First-principles data

[r²SCAN+rVV10] Ga2BaGe2O8 [P2_1/c]: net magnetic moment = 0.00 μB/atom
[DFT (PBE)] Ba2LuBiO6 [R-3]: net magnetic moment = 0.00 μB/atom
[r²SCAN+U] Cs2AgCrCl6 [R-3m]: net magnetic moment = 0.00 μB/atom
[r2SCAN meta-GGA] BiBa4AsO [I4mm]: net magnetic moment = 0.00 μB/atom
[r2SCAN meta-GGA] rubidium iron sulfide RbFeS2 [Immm]: net magnetic moment = 0.00 μB/atom
[r2SCAN meta-GGA] alpha-V2O5 [Pmmn]: net magnetic moment = 0.00 μB/atom
[r2SCAN meta-GGA] LiBaRh [R-3m] (remark: the magnetic order is undecided): net magnetic moment = 0.00 μB/atom
[DFT (PBE)] barium scandium protactinium oxide Ba2ScPaO6 [Fm-3m]: net magnetic moment = 0.00 μB/atom
[r²SCAN+U] lithium iron molybdenum oxide Li4Fe5MoO10 [P-1] (remark: the magnetic order is undecided): net magnetic moment = 0.00 μB/atom
[r2SCAN meta-GGA] ScPtSn intermetallic [F-43m]: net magnetic moment = 0.00 μB/atom
[HSE06 hybrid DFT] Hg2BaO2Cl2 [Cmmm]: net magnetic moment = 0.00 μB/atom
[r2SCAN meta-GGA] C14 Fe2Hf [P6_3/mmc]: net magnetic moment = 1.23 μB/atom; vs lab value: Fe2Hf (Fd-3m): net moment = 1.12 μB/atom (at 4.2 K)
[r2SCAN meta-GGA] barium protactinium oxide BaPa2O6 [I4/mmm]: net magnetic moment = 0.00 μB/atom
[r2SCAN meta-GGA] Na3ZnO5P [P2_1/c]: net magnetic moment = 0.00 μB/atom
[r2SCAN meta-GGA] Cu3O4 [P4/m]: net magnetic moment = 0.00 μB/atom
[r²SCAN+U] cobalt scandium fluoride CoScF6 [C2]: net magnetic moment = 0.00 μB/atom
[r2SCAN meta-GGA] titanium cadmium boride Ti3Cd5B4 [P-6m2]: net magnetic moment = 0.00 μB/atom
[r²SCAN+rVV10] PtMgTe2Br2 [P3m1]: net magnetic moment = 0.00 μB/atom
[r2SCAN meta-GGA] Zr2FeB3 [P63/mmc] (remark: the magnetic order is undecided): net magnetic moment = 0.26 μB/atom
[HSEsol] calcium beryllium phosphide CaBe2P2 [P-3m1]: net magnetic moment = 0.00 μB/atom
[r2SCAN meta-GGA] ScNi4Al intermetallic [P4/mmm]: net magnetic moment = 0.00 μB/atom
[r2SCAN meta-GGA] calcium rhenium oxide CaRe2O7 [Cmc2_1]: net magnetic moment = 0.00 μB/atom
[r2SCAN meta-GGA] Fe2CuGe2N5 [C2]: net magnetic moment = 0.00 μB/atom
[r2SCAN meta-GGA] BaBOF3 [P21/c]: net magnetic moment = 0.00 μB/atom